DFT results

rhombohedral MgBe3S2Te2 (space group No. 160) by vdW-DF-cx -> mean atomic volume 20.5 Å³/atom
monoclinic ordered InP0.5As0.5 (space group No. 6) by r²SCAN -> bulk modulus K 63 GPa
rhombohedral ordered CdSe0.5Te0.5 (space group No. 166) by PBEsol -> mean atomic volume 24.7 Å³/atom
39R-silicon carbide (space group No. 160), (0001) in-plane biaxial strain of +4.5%, no out-of-plane cell relaxation by PBEsol -> mean NN distance 1.908 Å, shortest bond length from C to its first coordination sphere 1.906 Å, maximum first-shell bond length around carbon 1.958 Å
hexagonal FeGe (space group P6/mmm), +3.6% shear strain between [0001] and [1-100] by r²SCAN -> DOS within ~0.2 eV of EF 0.555 states/eV per atom, spin polarisation near the Fermi level -6.91 %, highest spin magnetic moment among all atomic sites 2.132 μ_B [measured: unstrained FeGe (hexagonal, P6/mmm): ordered moment = 1.67 μB (for Fe, 4.2 K)]
monoclinic GePb5C5Sn (space group No. 8) by MACE-MPA-0 (machine-learned potential) -> mean atomic volume 20.2 Å³/atom
hexagonal HfSe (space group No. 187) by SevenNet-0 (machine-learned potential) -> mean atomic volume 19.6 Å³/atom
hexagonal PtRu (space group No. 187) by SCAN -> DOS within ~0.2 eV of EF 1.320 states/eV per atom, mean Fermi velocity ⟨vF⟩ 3.712 10⁵ m/s
hexagonal lithium aluminate (space group No. 194) by r²SCAN -> mean atomic volume 9.7 Å³/atom [measured: LiAlO2 (P41212): volume = 10.43 Å³/atom (345 K, diffraction)]
BiSnSbSe4, two-dimensional (2D) nanosheet by PBEsol -> lowest q = 0 optical phonon frequency ν_opt (minus sign if imaginary) 31.18 cm^-1
zinc-blende CuCl (space group F-43m), +2% uniaxial strain along [001], other dimensions held by HSE06 -> theoretical direct gap Eg,dir 2.409 eV [measured: unstrained CuCl (F-43m): band gap = 3.4 eV]
trigonal Bi2Ni (space group No. 157), at the lattice parameters of PtBi2 by PBE (remark: doubtful) -> DOS within ~0.2 eV of EF 0.535 states/eV per atom